{"compound": "sodium silver rhodium chloride Na2AgRhCl6", "space_group": "Fm-3m, No. 225", "method": "r2SCAN meta-GGA", "mh* (harmonic average over directions) [m_0]": 2.260}
{"compound": "Fe-Pd-Ni compound Fe5PdNi6", "space_group": "Cmmm, No. 65", "method": "N12", "remark": "doubtful: it includes the strain energy of another functional's geometry", "ΔEf [eV/atom]": -0.01}
{"compound": "Zr-Co-Ni-Bi compound Zr2CoNiBi2", "space_group": "P-4m2, No. 115", "method": "r2SCAN meta-GGA", "bulk modulus B0 [GPa]": 123}
{"compound": "Mn-V-Cr-Ir compound Mn8V3CrIr4", "space_group": "Pm-3m, No. 221", "system": "at the lattice parameters of Ti8V3CrIr4", "method": "r2SCAN meta-GGA", "remark": "doubtful", "DOS within ~0.4 eV of EF [states/eV per atom]": 0.836, "spin polarization near the Fermi level [%]": 10.49, "largest single-site spin moment (m_max) [μB]": 3.628}
{"compound": "tantalum tin sulfide Ta2SnS6", "space_group": "P-1, No. 2", "method": "r2SCAN+D3(BJ)", "cell volume per atom [A^3/atom]": 22.1}
{"compound": "strontium zirconium platinum antimonide Sr2ZrPt3Sb4", "space_group": "P-4m2, No. 115", "system": "ε_biax = +2.4% in the (001) plane", "method": "r2SCAN meta-GGA", "remark": "doubtful", "strain-induced change in total energy [meV/atom]": 7.818}
{"compound": "GaPO4", "space_group": "C2/m", "method": "HSE06 hybrid DFT", "calculated lowest direct bandgap [eV]": 5.787, "lab value": "GaPO4 (P3121): band gap 7.1 eV"}
{"compound": "V6Ga2C", "space_group": "I4/mmm", "method": "PET-MAD-S 1.6 (machine-learned potential)", "elastic constant C44 [GPa]": 106.3, "Poisson's ratio (Voigt–Reuss–Hill average)": 0.317, "polycrystalline longitudinal elastic wave velocity vl [km s⁻¹]": 6.473, "polycrystalline transverse sound velocity [km s⁻¹]": 3.348, "ΘD (elastic) [K]": 477.0}
{"compound": "hafnium tantalum vanadium carbide Hf5TaVC3", "space_group": "P3m1, No. 156", "method": "MACE-MPA-0 (machine-learned potential)", "remark": "without LO-TO splitting", "ω_max(Γ) [cm⁻¹]": 567}
{"compound": "GeHfMg2O6", "space_group": "R3, No. 146", "system": "uniaxial [0001] strain of +3.6%, laterally clamped", "method": "HSE06 hybrid DFT", "average nearest-neighbor distance ⟨dNN⟩ [Å]": 1.965, "minimum first-shell distance around O [Å]": 1.871, "longest O bond length in the first coordination shell [Å]": 2.253}
{"compound": "Li-Ag compound Li7Ag2", "space_group": "P-31m, No. 162", "method": "BEEF-vdW", "ΔEf [eV/atom]": -0.10}
{"compound": "F6Te", "space_group": "Im-3m, No. 229", "system": "pressurized to 6 GPa", "method": "vdW-DF", "cell volume per atom [A^3/atom]": 15.5}